As measured, SrTe (Fm-3m) has a smallest direct gap of 3.6 eV (optical spectroscopy). Calculations on rock-salt SrTe (space group Fm-3m) with LDA yield a theoretical smallest direct gap of 2.566 eV.

With HSE06, we obtain for tetragonal perovskite O3PbTi (ε_biax = +0.8% in the (001) plane) a theoretical smallest direct gap of 3.434 eV.

In the lab, GeN2Zn (Pna21) shows a band gap of 3.4 eV (vapor-liquid-solid grown, photoluminescence). With LDA, we obtain for GeN2Zn (space group R-3m, No. 166) (ε_biax = +0.5% in the (0001) plane) a theoretical smallest direct gap of 0.928 eV.

Calculations on As2HgO6 (space group P-31m, No. 162) with HSE06@PBE yield a theoretical smallest direct gap of 3.257 eV.

With HSE06, we obtain for ordered Cd0.5Zn0.5Te (space group P-4m2, No. 115) a theoretical smallest direct gap of 1.774 eV.

In experiments on BP (F-43m), the smallest direct gap is 4.25 eV (film, photo- and electroreflectance). With HSE06, we obtain for wurtzite BP (space group P63mc, No. 186) (ε_biax = -2.4% in the (11-20) plane) a theoretical smallest direct gap of 3.259 eV.

Measurements on unstrained GaSb (zincblende, F-43m) find a band gap of 0.81 eV (4 K). Calculations on zinc-blende GaSb (space group F-43m) (+2% biaxial strain in the (110) plane) with mBJ yield a theoretical smallest direct gap of 0.500 eV.

With HSE06, we obtain for As2BGa (space group P-4m2, No. 115) (ε_biax = -1.2% in the (001) plane) a theoretical smallest direct gap of 1.416 eV.

Calculations on tetragonal H2Mg (strained +4.5% in shear between [001] and [100]) with LDA yield a theoretical smallest direct gap of 4.165 eV.

Experiment gives unstrained AlP (F-43m) a smallest direct gap of 3.6 eV (298 K, at zone centre). With HSE06@PBE, we obtain for zinc-blende AlP (space group F-43m, No. 216) (ε_biax = -1.6% in the (110) plane) a theoretical smallest direct gap of 4.181 eV.

Experiment gives unstrained LiF (NaCl structure, Fm-3m) a band gap of 13.6 eV. With GW (G0W0 from PBEsol), we obtain for LiF (space group Fm-3m) (+2% uniaxial strain along [001]) a theoretical smallest direct gap of 13.41 eV.

Experiment gives unstrained CaCl2 (Pnnm) a band gap of 10.5 eV (single crystal, XPS and quantum yield). With LDA, we obtain for CaCl2 (space group Fm-3m) (on the lattice of SrCl2) a theoretical smallest direct gap of 4.581 eV.